| crystal | space group | system | functional | remark | computed E_gap [eV] | measured |
|---|---|---|---|---|---|---|
| TiSi3C4 | P3m1, #156 | (11-20) surface plane, 7.8 Å slab | DFT-PBEsol | - | 0.80 | - |
| ZnSnO3 | C2/m | (100) surface, 6.3 Å film | HSE06@PBE | - | 2.24 | ZnSnO3 (phase not stated): band gap 3.5 eV (1e+20 carriers per cm³) |
| La2YScO6 | Cm | (010) surface, 7.5 Å film | optB88-vdW | - | 3.43 | - |
| CuZn2InSe4 | Fmm2, #42 | - | PBEsol0 | - | 2.10 | - |
| CaTe | - | (110)-oriented film, thickness ~9 Å, Zn replacing the outermost Ca atoms | hybrid DFT (HSE06) | doubtful: the step to a band edge, which was taken from another method's bands, may not hold here | 0.81 | - |
| AlAs | - | (110)-oriented film, thickness ~8 Å, P replacing the outermost As atoms | DFT-PBEsol | - | 1.13 | - |
| wurtzite GaP | P63mc | (11-20) surface, 7.8 Å film | MS2 | - | 2.03 | GaP (P63mc): band gap 2.19 eV (nanostructure, film, 10 K, photoluminescence excitation) |
| MnVC2 | P-6m2, #187 | (11-20) surface plane, 6.7 Å slab | DFT-PBEsol | doubtful | 0.00 | - |
| GeSe2 | Fdd2, #43 | (100) surface plane, 12.7 Å slab | HSE06@PBE | - | 1.84 | bulk GeSe2 (amorphous): optical gap 2.2 eV (optical absorption) |
| CsCl-type TlI | Pm-3m | - | HSE06@PBE | - | 2.28 | TlI (Cmcm): band gap 2.87 eV (single crystal, 2 K, polarised reflectance) |
| antifluorite Mg2Ge | Fm-3m, #225 | (311) surface plane, 13.4 Å slab | PBEsol+D3(BJ) | - | 0.00 | bulk Mg2Ge (Fm-3m): band gap 0.54 eV (polycrystal) |
| Sr2SeS | P4/mmm | - | HSE06@PBE | - | 3.32 | - |
| Bi2Sb2Te3Se3 | - | sheet | hybrid DFT (HSE06) | - | 0.83 | - |
| Mg2ZnO3 | C2/m, #12 | (010) surface plane, 13.6 Å slab | HSE06@PBE | - | 3.22 | - |
| HfZrO4 | Pmmn, #59 | (010) surface plane, 7.2 Å slab | HSE06@PBE | - | 5.47 | - |
| BiCuSeO | P4/nmm, #129 | - | hybrid DFT (HSE06) | - | 1.33 | optical gap 0.8 eV (at room temperature, by diffuse reflectance, on a powder) |